Simulation summary

When YIrSe2S (Pnma) is calculated with HSE06+D3, the theoretical direct gap Eg^dir is 1.77 eV and the density ρ is 8.26 g/cm^3.

When BaAgP (P63/mmc) is calculated with r2SCAN+rVV10, the V/N is 26 Å³ per atom. In experiments on it, the volume is 25.76 Å³/atom (diffraction).